{"compound": "indium(III) chloride (InCl3)", "space_group": "C2/m", "method": "PBE+D3", "formation energy per atom [eV per atom]": -1.25, "lab value": "formation enthalpy -128.5 kcal/mol, or -1.393 eV/atom (298 K)"}
{"compound": "Ce3Pd3Bi4", "space_group": "I-43d", "method": "MS2", "mean atomic volume [A^3/atom]": 24.2}
{"compound": "rocksalt lead selenide", "space_group": "Fm-3m", "method": "HSE06+D3", "lattice parameter along the a axis [Å]": 6.064, "lab value": "a = 6.12 Å (cubic, 298 K)"}
{"compound": "CsCl-type RhHo", "method": "r²SCAN+rVV10", "remark": "4f moments left out", "magnetization M [μB/atom]": 0.00}
{"compound": "monoclinic lithium carbonate", "method": "PBE+D3", "remark": "of the electrons alone, at long wavelengths", "index of refraction (n)": 1.56, "birefringence": 0.156, "lab value": "refractive index 1.43 (monoclinic, at 589 nm, lower of two listed values)"}
{"compound": "rocksalt thulium arsenide", "method": "rVV10", "lattice parameter along the a axis [Å]": 5.778, "lab value": "a = 5.711 Å (NaCl type)"}
{"compound": "chromium aluminum carbide MAX phase", "method": "optB86b-vdW", "lattice parameter along the a axis [Å]": 2.834, "c-axis length [Å]": 12.652, "lab value": "a = 2.859, c = 12.814 Å (hexagonal 211 MAX phase, ceramic, low-incidence XRD)"}
{"compound": "titanium aluminum carbide 312 MAX phase", "method": "vdW-DF3-opt2", "remark": "the same as without the splitting, since it is a metal in vdW-DF3-opt2", "highest vibrational frequency at Γ including longitudinal-transverse optical splitting [cm-1]": 665}
{"compound": "cubic aluminum arsenide", "method": "revPBE+D3", "shear modulus (isotropic average) [GPa]": 40.6, "polycrystalline elastic modulus E [GPa]": 103, "effective isotropic Poisson ratio": 0.274, "elastic constant C11 [GPa]": 111, "elastic constant C12 [GPa]": 58.4, "elastic constant C13 [GPa]": 58.4, "lab value": "shear modulus 42.4 GPa, Young's modulus 116 GPa, Poisson's ratio 0.3 (zincblende), C11 119 GPa (zincblende, 298 K), C12 57.2 GPa (zinc blende, 300 K)"}
{"compound": "B2 ZrCo", "space_group": "Pm-3m", "method": "r²SCAN+rVV10", "crystal cohesive energy [eV per atom]": 5.80}
{"compound": "SmCsGeSe4", "space_group": "P212121", "method": "vdW-DF2", "remark": "4f levels left out", "computed direct gap E_g^dir [eV]": 1.34, "lab value": "band gap 2.2 eV (orthorhombic)"}
{"compound": "rhodium silicide (RhSi)", "space_group": "P21/c", "method": "r2SCAN meta-GGA", "crystal cohesive energy [eV per atom]": 5.86}
{"compound": "cobalt monophosphide (CoP)", "space_group": "Pnma", "method": "RPBE", "bulk modulus B_0 [GPa]": 183}
{"compound": "spinel ZnFe2O4", "space_group": "Fd-3m", "method": "HSE06+D3", "bulk modulus B_0 [GPa]": 193, "lab value": "bulk modulus 174.8 GPa (franklinite, adiabatic, ultrasonic)"}
{"compound": "strontium selenate (SrSeO4)", "space_group": "P21/c", "method": "r2SCAN meta-GGA", "lattice parameter along the a axis [Å]": 6.874, "b-axis length [Å]": 7.360, "c-axis length [Å]": 8.667, "lattice angle β [degrees]": 127.00, "lab value": "b = 7.34 Å (single crystal, single-crystal X-ray diffraction, on the paper's own axes)"}
{"compound": "CsCl-type TmCd", "space_group": "Pm-3m", "method": "HSE06 hybrid DFT", "formation energy per atom [eV per atom]": -0.34}